DFT results

HfAu3 (Pmmn) by PBE0 -> unit-cell edge length a 4.855 Å, unit cell dimension b 6.040 Å, lattice parameter c 4.912 Å
Ba3Dy2P4S16 (Pbcn) by r²SCAN0 -> formation energy -1.5 eV atom⁻¹
Bi2Fe4O9 (Pbam) by DFT (PBEsol) -> mean atomic volume 13 A^3/atom; vs experiment: volume 13.34 Å³/atom (diffraction)
infinite-layer LaNiO2 by r²SCAN0 -> spin contribution to the Ni magnetic moment 1.39 μB